First-principles data

With GGA-PBEsol, we obtain for In substituting for Cd in CdS (Imm2) (under -1% of biaxial strain in the (110) plane, 1 in 16) a lattice parameter along the a axis of 4.083 angstrom, a length of lattice vector b of 4.178 angstrom, a c-axis lattice parameter of 5.775 angstrom, an average distance from the dopant site to its 4 nearest neighbors of 2.509 angstrom and a volumetric strain based on volume per atom of 0.800 %.

Calculations on AuCuSb2 (P-3m1) with GGA-PBEsol yield a lattice parameter along the a axis of 4.285 angstrom and a c-axis lattice parameter of 5.259 angstrom.

With r2SCAN+D3(BJ), we obtain for ZrSSe (C2/m, monoclinic) a lattice parameter along the a axis of 13.65 angstrom, a length of lattice vector b of 3.727 angstrom, a c-axis lattice parameter of 6.450 angstrom, a D_calc of 4.607 g/cm3, a mean nearest-neighbour distance of 2.604 angstrom and a conventional-cell β of 117.3 °.

Calculations on TaSiC2 (P63mc) with GGA-PBE yield a lattice parameter along the a axis of 3.224 angstrom and a c-axis lattice parameter of 11.06 angstrom.

Calculations on a substitutional Al impurity at the Zn site in ScZnInO4 (R3m, rhombohedral) (on 1 of 4 sublattice sites) with r²SCAN yield a lattice parameter along the a axis of 3.416 angstrom, a c-axis lattice parameter of 26.34 angstrom, an average distance from the dopant site to its 4 nearest neighbors of 1.821 angstrom and a volumetric strain based on volume per atom of -0.181 %.

Calculations on a substitutional Au impurity at the Ru site (next to 12 Ru) in Ru3Rh (P-6m2, hexagonal) (3.7% Au doping, -0.5% biaxial strain in the (0001) plane) with GGA-PBE yield a lattice parameter along the a axis of 2.709 angstrom, a c-axis lattice parameter of 8.692 angstrom, an average distance from the dopant site to its 12 nearest neighbors of 2.723 angstrom and a volumetric strain based on volume per atom of 0.437 %.

With GGA-PBE, we obtain for WMoN2 (Imm2) a lattice parameter along the a axis of 2.874 angstrom, a length of lattice vector b of 5.756 angstrom, a c-axis lattice parameter of 4.977 angstrom, a D_calc of 12.42 g/cm3, a mean nearest-neighbour distance of 2.174 angstrom and a smallest interatomic separation of 2.173 angstrom.

In experiments on SbSeI (Pnma), a = 8.708, b = 4.131, c = 10.422 Å (on the paper's own axes). With PBE+D3(BJ), we obtain for SbSeI (Pnma, orthorhombic) a lattice parameter along the a axis of 8.627 angstrom, a length of lattice vector b of 4.110 angstrom and a c-axis lattice parameter of 10.39 angstrom.

Experimentally, C (Fd-3m) has a = 3.57 Å (diamond, natural diamond) and a density of 3.51 g/cm³ (cubic). Calculations on C (Fd-3m) with GGA-PBE yield a lattice parameter along the a axis of 3.572 angstrom, a D_calc of 3.502 g/cm3, a mean nearest-neighbour distance of 1.547 angstrom and a minimum interatomic distance excluding H atoms of 1.547 angstrom.

With r²SCAN, we obtain for a substitutional Sn impurity at the In site in YScInN3 (Imm2, orthorhombic) (on 1 of 9 sublattice sites) a lattice parameter along the a axis of 3.314 angstrom, a length of lattice vector b of 4.727 angstrom, a c-axis lattice parameter of 9.880 angstrom, an average distance from the dopant site to its 6 nearest neighbors of 2.295 angstrom and a volumetric strain based on volume per atom of -0.149 %.

With LDA, we obtain for a substitutional Al impurity at the Ge site in GeSiN2O (Cc, monoclinic) (16.7% Al doping) a lattice parameter along the a axis of 9.144 angstrom, a length of lattice vector b of 5.637 angstrom, a c-axis lattice parameter of 4.979 angstrom, an average distance from the dopant site to its 4 nearest neighbors of 1.814 angstrom and a volumetric strain based on volume per atom of 1.205 %.

Calculations on ordered HfSe0.75S1.25 (Cm, monoclinic) with PBE+D3(BJ) yield a lattice parameter along the a axis of 12.63 angstrom, a length of lattice vector b of 7.298 angstrom, a c-axis lattice parameter of 5.932 angstrom, a D_calc of 6.748 g/cm3, a mean nearest-neighbour distance of 2.566 angstrom and a conventional-cell β of 90.42 °.